Simulation summary

Formula  Symmetry  System  experimental value  Theory  Remark  Result
Au<sub>6</sub>In  R-3  -  -  PET-OMat-S (machine-learned potential)  -  formation energy -0.03 eV per atom
YAg<sub>2</sub>Pb<sub>2</sub>  I4/mmm  -  -  DFT (PBEsol)  -  elastic constant C33 93.82 GPa; elastic constant C44 10.45 GPa; Poisson's ratio (Hill average) 0.420; longitudinal speed of sound in a polycrystal 2.884 km/s; transverse speed of sound in a polycrystal 1.072 km/s; elastic Debye temperature 124.9 K
Ba<sub>2</sub>CoCuN<sub>2</sub>  Pmmm  on the lattice of Ca2CoCuN2  -  r2SCAN meta-GGA  -  mean distance to the nearest neighbour 2.040 Å; mean distance from the Ba site to its 4 nearest neighbours 2.504 Å
Zr3Pt  Cmcm  -  -  HSE06 hybrid DFT  -  computed band gap 0.00 eV
Hf4Ni4BiSb3  P21/m  -  -  HSE06+D3(BJ)  -  computed band gap 0.00 eV
Hf<sub>2</sub>Rh<sub>6</sub>C  Fm-3m  -  -  r2SCAN meta-GGA  -  Poisson's ratio (Hill average) 0.307; longitudinal speed of sound in a polycrystal 5.554 km/s; transverse speed of sound in a polycrystal 2.929 km/s; elastic Debye temperature 403.9 K
Fe<sub>3</sub>Ni<sub>2</sub>  R-3m  -  -  HSE06 hybrid DFT  -  volume 12.2 Å³ per atom
WZ indium phosphide  -  +2.25% shear strain between [0001] and [1-100]  InP (P63mc): band gap 1.42 eV (nanostructure, 300 K, photoluminescence), hole mass 0.81 m_e (nanostructure, along c, magneto-photoluminescence up to 29 T)  HSE06 hybrid DFT  -  computed smallest direct gap 1.440 eV; hole mass (harmonic mean over directions) 0.219 m_e; energy relative to the unstrained cell 1.206 meV/atom; shear stress 0.668 GPa
MnNiV2O7  C2  -4.5% uniaxial strain along [001]  -  r2SCAN meta-GGA  not the ground state  volume 11.9 Å³ per atom
Sc<sub>6</sub>WO<sub>12</sub>  R-3  -2.4% biaxial strain in the (0001) plane  -  DFT (PBEsol)  doubtful: two programs disagree under PBEsol  energy relative to the unstrained cell 14.37 meV/atom
Ba<sub>2</sub>MgN<sub>6</sub>Si<sub>6</sub>O<sub>6</sub>  R-3  -  -  r2SCAN meta-GGA  -  volume 13.6 Å³ per atom
TaWS<sub>2</sub>Te<sub>2</sub>  P3m1  -1.2% biaxial strain in the (0001) plane  -  rev-vdW-DF2  -  volume 21.4 Å³ per atom
RuCo<sub>4</sub>  I4/m  -  -  r2SCAN meta-GGA  -  density of states within about 0.2 eV of the Fermi level 0.816 states/eV per atom; spin polarisation near the Fermi level -30.72 %; largest spin moment on one atom 1.868 μB
Ti<sub>5</sub>Pt<sub>3</sub>Ni<sub>2</sub>Ge<sub>5</sub>  C2  at 15 GPa  -  HSE06 hybrid DFT  -  computed band gap 1.12 eV
HfSn<sub>2</sub>S<sub>6</sub>  -  2D slab  -  HSE06@PBE  -  electron affinity 5.30 eV
IrCo<sub>4</sub>Ag  P3m1  -  -  HSE06 hybrid DFT  -  computed band gap 0.00 eV